Computed values

crystal	symmetry	system	theory	remark	result	expt.
Chevrel-phase Mo6InSe8	R-3, rhombohedral	biaxial ε∥ = +1%, (0001) plane	GGA-PBEsol	-	density of states within about 0.4 eV of the Fermi level 0.556 states/eV per atom; energy relative to the unstrained cell 1.048 meV/atom; mean in-plane stress, positive in tension 0.882 GPa	-
Ga3P2As	Cc, monoclinic	-	r²SCAN	doubtful: it includes the strain energy of another functional's geometry	formation energy -0.49 eV per atom	-
ScAlO3	Cm	-	MACE-MPA-0 (machine-learned potential)	-	volume 11.0 Å³ per atom	ScAlO3 (Pnma): volume 9.30 Å³/atom (293 K, diffraction)
ZrGe5N8	R-3m, rhombohedral	-	PET-OMat-S+D3(BJ) (machine-learned potential)	-	bulk modulus 201 GPa	-
cerium cobalt zirconium oxide Ce2CoZrO6	Fm-3m, cubic	-	MACE-MPA-0 (machine-learned potential)	without LO-TO splitting	highest zone-center phonon frequency 748 cm⁻¹	-
ordered Ta0.4Nb0.6N	C2/m, monoclinic	under 8 GPa pressure	AM05	-	computed band gap 0.00 eV	-
Sn4Ge7Si	P3m1, trigonal	biaxial ε∥ = -0.8%, (0001) plane	optB88-vdW	-	density of states within about 0.4 eV of the Fermi level 0.140 states/eV per atom	-
titanium tin oxide TiSn3O8	Pmmm, orthorhombic	lattice parameters set to HfSn3O8 values	GGA-PBEsol	-	mean distance to the nearest neighbour 2.166 Å; mean distance from the Ti site to its 8 nearest neighbours 2.151 Å	-
WS3	P4/nmm	-	optB88-vdW	doubtful: it includes the strain energy of another functional's geometry	formation energy -0.21 eV per atom	-
rutile tin dioxide	P4_2/mnm, tetragonal	uniaxial strain ∥ [100]: +1.5%	GGA-PBEsol	without LO-TO splitting	highest zone-center phonon frequency 731 cm⁻¹	unstrained SnO2 (rutile, P42/mnm): highest zone-centre phonon 782 cm⁻¹ (single crystal, B2g)
Nb-W-Mo compound NbWMo6	Pmmm, orthorhombic	-	GGA-PBE	-	density of states within about 0.2 eV of the Fermi level 0.515 states/eV per atom	-
Fe-Co-Pt-Ni compound Fe2CoPt2Ni3	Pmm2, orthorhombic	-	EAM (force field)	-	shear modulus (Hill average) 52.79 GPa; Young's modulus (Hill average) 144.3 GPa	-
Ge3Si2C	Imm2	at 5 GPa	GGA-PBEsol	-	volume 16.8 Å³ per atom	-
2H-indium arsenide	-	-	GGA-PBEsol	-	volume 28.2 Å³ per atom	InAs (F-43m): volume 27.79 Å³/atom (diffraction)
WTiSi4	C2/m	-	PET-MAD-S 1.6 (machine-learned potential)	-	lowest optical phonon at the zone centre (negative if imaginary) 204.6 cm⁻¹	-
ordered Hf0.5Zr0.5O2	I4_1/a, tetragonal	-	LDA	doubtful: it includes the strain energy of another functional's geometry	formation energy -3.86 eV per atom	-